First-principles data

When C₁₃H₁₀N₄O₅ (C2, No. 5) is calculated with HSE06+D3(BJ), the computed min. direct gap is 2.953 eV. When FeO4 (I-42m) (on the lattice of RuO4) is calculated with HSE06+D3, the ⟨d_NN⟩ is 1.572 angstrom and the average Fe-site bond length (4 nearest neighbors) is 1.572 angstrom. We ran LDA on CH₇N₇O₄ (Pc, No. 7) (-1% equibiaxial strain in (001)) (remark: doubtful) and found that its electron effective mass m* is 6.87 m_0. We ran r2SCAN+SOC on TaTiCo₃Cu (R3m, No. 160) (under uniaxial strain of +2.4% in the [0001] direction) and found that its cell volume per atom is 12.5 Å³/atom. We ran PBEsol on La₂Cu₂Au₃ (C2/m, No. 12) (in the unit cell of La₂Pd₂Au₃) and found that its DOS near E_F (about ±0.2 eV) is 0.661 states/eV per atom. When NiAs-type vanadium monosulfide (P6₃/mmc, No. 194) (under an applied pressure of 10 GPa) is calculated with r2SCAN, the cell volume per atom is 12.6 Å³/atom. In experiments on VS (P63/mmc) at ambient pressure, the volume is 14.21 Å³/atom (diffraction). We ran rev-vdW-DF2 on AlCl3 (R-3) and found that its K_0 is 24 GPa. When Li2Ba2AsBi (P-6m2) is calculated with DD-r2SCANH, the computed energy gap is 1.39 eV. We ran r2SCAN on Al₆N₂P₃As (P3m1, No. 156) (under an applied pressure of 8 GPa) and found that its volumetric strain is -6.543 %. We ran SevenNet-0 (machine-learned potential) on Y5Mo2O12 (C2/m) (-1.5% uniaxial strain along [100]) and found that its cell volume per atom is 13.6 Å³/atom. In the lab, unstrained Y5Mo2O12 (C2/m) shows a volume of 13.10 Å³/atom (diffraction). When Ta₂MnS₂Se₄ (P3m1, No. 156) (AFM stacking of FM (0001) layers) is calculated with rev-vdW-DF2, the cell volume per atom is 20.9 Å³/atom. When Ca₃Mg₂Cu₂As₄ (P3̄m1, No. 164) is calculated with LDA, the median optical transition energy is 2.910 eV. When Y₄PdAl₃ (Pmm2, No. 25) is calculated with PET-OMat-S (machine-learned potential), the min. optical phonon freq. at Γ (imag. as negative) is 47.71 cm-1. We ran PBEsol on SrCaO₂ (P3̄m1, No. 164) and found that its total energy minus that of the P3̄m1 configuration in which 25% of pairs are unlike is 0.673 meV atom⁻¹. We ran PBEsol on B20 MnSi (P213) and found that its DOS near E_F (about ±0.2 eV) is 0.693 states/eV per atom, its degree of spin polarisation around E_F is -35.06 % and its maximum site-projected spin moment is 0.946 Bohr magnetons. Experimentally, MnSi (P213) has an ordered moment of 0.4 μB (B20, for Mn, approximate, low-temperature helical phase). We ran r2SCAN+rVV10 on C₃₄H₄₄ (P1̄, No. 2) (under an applied pressure of 4.5 GPa) and found that its electron effective mass m* is 1.86 m_0. When Na₄CdAs₂ (R3̄m, No. 166) is calculated with GLLB-SC, the electron effective mass m* is 0.21 m_0. We ran SevenNet-0 (machine-learned potential) on SrCa3Co2Ag2N2 (Fmmm) (remark: without LO-TO splitting) and found that its highest Γ-point phonon frequency is 874 cm-1. When Co₂Pd₈Ga (C2/m, No. 12) is calculated with r2SCAN, the DOS near E_F (about ±0.4 eV) is 0.721 states/eV per atom, the degree of spin polarisation around E_F is -43.41 % and the maximum site-projected spin moment is 2.213 Bohr magnetons. When SrVMnP₂ (I4̄m2, No. 119) is calculated with PET-OMat-S (machine-learned potential) (remark: without LO-TO splitting), the highest Γ-point phonon frequency is 370 cm-1. We ran WC on Cs₂AuRhF₆ (Fm3̄m, No. 225) and found that its cell volume per atom is 16.9 Å³/atom. When Sr₂YScAu₄Zn₄ (C2/m, No. 12) is calculated with PBEsol, the cell volume per atom is 21.6 Å³/atom. We ran PBEsol on Pr₂Ti₂O₅S₂ (I4/mmm, No. 139) and found that its formation energy per atom is -2.97 eV per atom. We ran PET-OMat-S (machine-learned potential) on D022-MgAl₃ and found that its C44 is 31.54 GPa, its ν_VRH is 0.289, its v_L (polycrystal) is 6.450 km/s, its transverse sound velocity v_t of the polycrystalline aggregate is 3.512 km/s and its θ_D from the mean sound velocity is 446.9 K.